PBE run on Al₄Cr₃C₆ (aluminum chromium carbide) (R-3m), same cell size and shape as Al₄Ta₃C₆ finished: magnetic moment per atom = 0.43 Bohr magnetons per atom
r2SCAN run on ordered In₀.₂₅Sc₀.₂₅Al₀.₅N (P3m1), at 3 GPa finished: static k value = 10.2
GW (G0W0 from PBE) run on AlN (aluminum nitride), under uniaxial strain of +0.8% in the [0001] direction finished: calculated VBM–CBM gap = 5.54 eV; vs observed: unstrained AlN (2H, P63mc): band gap 6.2 eV (300 K)
r2SCAN run on In₄Ga₃As₃Sb₄ (Cm), at 1.5 GPa finished: lattice constant a = 18.93 Å, unit-cell parameter b = 4.334 Å, lattice parameter c = 10.59 Å, mass density = 5.699 g/cm³, average nearest-neighbor distance ⟨dNN⟩ = 2.582 Å
PBEsol run on intermetallic NbCoCu (Imma), under uniaxial strain of -1.2% in the [001] direction finished: atomic volume = 12.7 Å3/atom
PBEsol run on In₂Te₅ (indium telluride) (I4/m) finished: atomic volume = 33.2 Å3/atom; vs observed: In2Te5 (C2/c): volume 35.19 Å³/atom (diffraction)
PET-OMat-S (machine-learned potential) run on ordered GeS₀.₂₅Se₀.₂₅Te₀.₅ (P2/m) finished: heat of formation = -0.12 eV atom⁻¹
PBE+U run on Ba₂SrTi₃O₉ (barium strontium titanium oxide) (Cmmm) (remark: doubtful) finished: harmonic mean of the directional hole effective masses = 1.116 m0
PBE run on L10 NiAu, AFM, alternating (001) planes (remark: doubtful) finished: magnetic moment per atom = 0.00 Bohr magnetons per atom
PBE run on B2 MnNi, (110) plane strained biaxially by +2.4% (remark: not the ground state) finished: atomic volume = 12.5 Å3/atom; vs observed: unstrained MnNi (Pm-3m): volume 13.23 Å³/atom (diffraction)
PBEsol run on ordered HfSn₀.₅Si₀.₅O₄ (Cmm2) finished: calculated VBM–CBM gap = 2.86 eV
HSEsol run on GeSb₂Se₄ (I-4m2) (remark: doubtful: the step to a band edge, which was taken from another method's bands, may not hold here) finished: calculated VBM–CBM gap = 0.00 eV
r2SCAN run on Ge2MoCrSe6, sheet (remark: not the ground state) finished: valence band maximum below the vacuum level = 5.67 eV
PET-OMat-S (machine-learned potential) run on intermetallic MnCoSn₂ (Fm-3m), ε_biax = -2.4% in the (111) plane, all other strains zero (remark: not the ground state) finished: elastic strain energy = 18.10 meV per atom, mean in-plane stress σ∥ (positive = tensile) = -8.587 GPa
r2SCAN run on ordered NiSn₀.₇₅Si₀.₂₅ (Pm), (010) plane strained biaxially by +1.5% finished: DOS within ~0.2 eV of EF = 0.314 states/eV per atom, elastic strain energy = 2.434 meV per atom, mean in-plane stress σ∥ (positive = tensile) = 1.021 GPa
PBEsol run on Li2TiWO6 (P4/mmm) (remark: doubtful: the gap is so narrow that the bands may be inverted) finished: harmonic mean of the directional hole effective masses = 1.547 m0
HSE06@PBE run on MoO3, sheet, +2.25% biaxial strain in its plane finished: calculated VBM–CBM gap = 3.60 eV
SevenNet-l3i5 (machine-learned potential) run on ordered In₀.₈Al₀.₂As (R3m) finished: atomic volume = 28.4 Å3/atom
LDA run on Sn₃Se₅S, 2D form, +1% equibiaxial in-plane strain finished: valence band maximum below the vacuum level = 6.46 eV
PET-OMat-S (machine-learned potential) run on intermetallic Nb₃V₃Mn₂ (R3m) (remark: without LO-TO splitting) finished: highest Γ-point phonon frequency = 274 1/cm
PBE run on wurtzite InN (P63mc), -2.25% biaxial strain in the (10-10) plane, other dimensions held finished: lowest q = 0 optical phonon frequency ν_opt (minus sign if imaginary) = 80.08 1/cm
PET-OMat-S (machine-learned potential) run on Hg3SSeTe (P3m1) finished: lowest q = 0 optical phonon frequency ν_opt (minus sign if imaginary) = 15.86 1/cm
PBEsol run on Ta3AlC2 (P63/mmc), -2.25% uniaxial strain along [0001], other dimensions held finished: DOS within ~0.4 eV of EF = 0.208 states/eV per atom, elastic strain energy = 8.841 meV per atom, uniaxial stress (tension positive) = -9.565 GPa
PET-OMat-S (machine-learned potential) run on intermetallic PtCu₂Co₂ (R3m) finished: incompressibility = 177 GPa